First-principles data

Ti2ZrBa3O9 in Cmmm, +3% uniaxial strain along [100]
functional: MACE-MPA-0+D3(BJ) (machine-learned potential)
volume per atom: 13.8 Å^3/atom

Ti6CN5 in C2/m, -1.5% biaxial strain in the (001) plane
functional: GFN1-xTB (tight binding)
volume per atom: 9.2 Å^3/atom

Ni3PtCo3Fe in Pmm2
functional: EAM (force field)
volume per atom: 11.3 Å^3/atom

CrAuTe2 in P-3m1, -2% biaxial strain in the (11-20) plane
functional: PET-OMat-S (machine-learned potential)
volume per atom: 23.4 Å^3/atom

NiFe2NO in I4mm, -2.4% biaxial strain in the (100) plane
functional: GGA-PBE
volume per atom: 10.0 Å^3/atom

niobium phosphide in P-6m2
functional: optB88-vdW
volume per atom: 16.3 Å^3/atom

WMo3Se8 in Pmm2, -0.75% biaxial strain in the (010) plane
functional: rev-vdW-DF2
volume per atom: 20.3 Å^3/atom

rock salt cadmium sulphide in Fm-3m
functional: PBE+D3(BJ)
volume per atom: 19.8 Å^3/atom
expt.: CdS (F-43m): volume 24.81 Å³/atom (diffraction)

CuMgOS in Pmmm
functional: MACE-MPA-0 (machine-learned potential)
volume per atom: 14.7 Å^3/atom

NbTi2Si6 in C222, +0.75% uniaxial strain along [010]
functional: PET-OMAD-S (machine-learned potential)
volume per atom: 14.1 Å^3/atom

zinc blende gallium(III) nitride in F-43m, -1.5% uniaxial strain along [111]
functional: PET-MAD-S 1.6 (machine-learned potential)
volume per atom: 11.3 Å^3/atom
expt.: unstrained GaN (P63mc): volume 11.52 Å³/atom (diffraction)

rock salt hafnium monocarbide, -1% biaxial strain in the (001) plane
functional: GGA-PBEsol
volume per atom: 12.0 Å^3/atom

V3Ca2NaO10 in P4/mmm
functional: r²SCAN
volume per atom: 11.9 Å^3/atom

stannic oxide in Pbca
functional: rigid-ion Morse (force field)
volume per atom: 12.4 Å^3/atom
expt.: SnO2 (P42/mnm): volume 11.91 Å³/atom (diffraction)

CSi7 in Amm2
functional: GGA-PBEsol
volume per atom: 17.3 Å^3/atom

Mo2W5 in I4/mmm, -1.2% biaxial strain in the (001) plane
functional: EAM (force field)
volume per atom: 15.7 Å^3/atom